Within RS-DDH, K2SiCl6 (space group #225) is found to have a computed Eg^dir of 6.222 eV.

Within HSE06, Fr2CuAgO4 (space group Amm2) (+1% uniaxial strain along [100]) is found to have a computed Eg^dir of 3.117 eV, an E(ε) − E(0) of 1.092 meV/atom and a σ_uniaxial (tensile > 0) of 1.429 GPa.

Within PBEsol, YSc2InN4 (space group #47) ((010)-plane biaxial strain: +0.75%) is found to have a computed Eg^dir of 0.650 eV.

BaGeP2 (space group #122) was studied in SCAN0, where its computed Eg^dir equals 2.203 eV.

Within LC-ωPBE, CdBeZn2S4 (space group #156) is found to have a computed Eg^dir of 8.050 eV, a Voigt–Reuss–Hill shear modulus of 34.32 GPa, a VRH-averaged elastic modulus E of 90.62 GPa, a c11 of 123.5 GPa, a c12 of 59.76 GPa and a c13 of 53.48 GPa.

Within GW (G₀W₀@r2SCAN), ordered Sr0.5Ca0.5Br2 (space group #65) is found to have a computed Eg^dir of 7.357 eV.

Within r2SCAN, MgY2HfO6 (space group #148) (keeping the MgLa2HfO6 lattice) is found to have a computed Eg^dir of 4.755 eV.

Within sX-LDA, InSbS3 (space group #12) is found to have a computed Eg^dir of 1.531 eV.

ordered In0.25Ga0.25Al0.5N (space group #111) ((001)-plane biaxial strain: -1%) was studied in DSH, where its computed Eg^dir equals 3.546 eV.

delafossite silver indium oxide was studied in HSE06, where its computed Eg^dir equals 2.594 eV. In experiments on it, the smallest direct gap is 3.0 eV (3-layer polytype, powder, diffuse reflectance).

Ba2SrSO6 (space group #225) was studied in SCAN+rVV10, where its computed Eg^dir equals 4.264 eV.

BaVAsO6 (space group #149) was studied in evGW0@PBEsol, where its computed Eg^dir equals 3.805 eV.

ordered Ga0.8Al0.2As0.2P0.8 (space group #160) was studied in rev-vdW-DF2, where its computed Eg^dir equals 1.256 eV.

HgZn2SeTe2 (space group #156) was studied in r2SCAN (remark: doubtful: the gap is so narrow that the bands may be crossed or inverted), where its computed Eg^dir equals 0.080 eV.

Within DD-r2SCANH, zinc cyanamide (space group #122) is found to have a computed Eg^dir of 6.537 eV.

HfSeH2 (space group #31) ([100] axis strained uniaxially by -1%) was studied in MVS, where its computed Eg^dir equals 0.704 eV.

Ca3S2Te (space group #164) ((0001)-plane biaxial strain: -2.25%) was studied in HSE06, where its computed Eg^dir equals 2.768 eV.

Within HSE06+D3(BJ), Al2Te5 (space group #36) is found to have a computed Eg^dir of 1.547 eV.

monoclinic GaTe (space group C2/m) (+4.5% uniaxial strain along [010], other dimensions held) was studied in LDA, where its computed Eg^dir equals 0.577 eV. Experiment gives unstrained GaTe (monoclinic layered, C2/m) a band gap of 1.66 eV (photoluminescence).

Within HSE06, CaLa2O4 (space group #227) is found to have a computed Eg^dir of 5.347 eV and a directionally averaged hole effective mass (harmonic mean) of 2.180 mₑ.

Within HSE06, AlB2P3 (space group #156) ([0001] axis strained uniaxially by +1.5%) is found to have a computed Eg^dir of 2.176 eV, an E(ε) − E(0) of 3.177 meV/atom and a σ_uniaxial (tensile > 0) of 4.766 GPa.

Zn2SiO4 (space group I-42d) was studied in MS-B86bl, where its computed Eg^dir equals 3.215 eV. Experiment gives Zn2SiO4 (willemite, R-3) a band gap of 5.4 eV.

MgHg2Zn3Te6 (space group P3m1) (-3.6% uniaxial strain along [0001]) was studied in HSE06, where its computed Eg^dir equals 1.248 eV, its E(ε) − E(0) equals 9.092 meV/atom and its σ_uniaxial (tensile > 0) equals -2.504 GPa.

C6N6O3 (space group #176) (at a pressure of 1 GPa) was studied in DD-r2SCANH, where its computed Eg^dir equals 4.839 eV.